Computed values

rVV10 gives a neutral Ge-on-Sn antisite (GeSn) (site 1 of 2) in Sn2Ge6Se7Te (Pm) (32-atom simulation cell) a computed maximum gap around the Fermi energy of 0.725 eV and a computed ε(lowest unoccupied) − ε(highest occupied) of 0.725 eV.
r²SCAN gives a Cr atom occupying a Fe lattice site (CrFe) in βII-Li2FeSiO4 (substituted fraction x = 1/4) a unit cell dimension a of 6.333 angstrom, a unit-cell edge length b of 5.295 angstrom, a c of 4.857 angstrom, an average distance from the dopant site to its 4 nearest neighbors of 2.065 angstrom and a relative variation of the volume per atom of -0.234 %.
In the lab, TiIrGe (Pnma) shows a band gap of 0 eV (a metal, no gap). DFT-LDA predicts that TiIrGe (P-6m2) has a computed band gap of 0.00 eV.
HISS gives CaCoO (P42/mmc) a magnetic moment per atom of 0.35 μB/atom.
LAK predicts that a free-standing 2D crystal of CdCl2-type NiO2 (4-layer-thick film) has an electron affinity χ of 7.08 eV.
DFT-LDA predicts that a MgZnO2(100) slab (P-4m2) (14.6 Å thick film) (remark: doubtful: it includes the strain energy of another functional's geometry) has a surface energy γ of 1.41 J/m^2.
HSE predicts that a Rh atom occupying a Zr lattice site (RhZr) in Zr2Si (I4/mcm) (substituted fraction x = 1/16) has a substitutional energy of 0.78 eV.
mBEEF gives an In2Al3As5(010) slab (Cm) (4.1 Å thick film) an ionization energy of 5.84 eV.
MACE-MPA-0+D3(BJ) (machine-learned potential) predicts that RbAgO2 (C2/c) (remark: doubtful: it relaxed to a cell whose proportions differ from the given one's by over 8%) has a ΔE_f of -0.77 eV atom⁻¹.
SevenNet-l3i5 (machine-learned potential) predicts that a Cs2RhF4Cl2(100) slab (I4/mmm) (10.4 Å thick film) has a surface energy γ of 0.13 J/m^2.
r2SCAN+D4 gives the neutral In vacancy (VIn) (site 2 of 5) in In5AlN3As3 (Cm) (36-atom simulation cell) an electronic density of states near the Fermi level (within about 0.4 eV) of 0.208 states/eV per atom.
PET-MAD-S 1.6 (machine-learned potential) gives the neutral Zn vacancy (VZn) (next to 4 Au, 4 Ca and 3 Zn) in Ca3Au4Zn7 (P-1) (28-atom cell, chemical potentials of the pure elements) a formation energy E_f of 0.65 eV.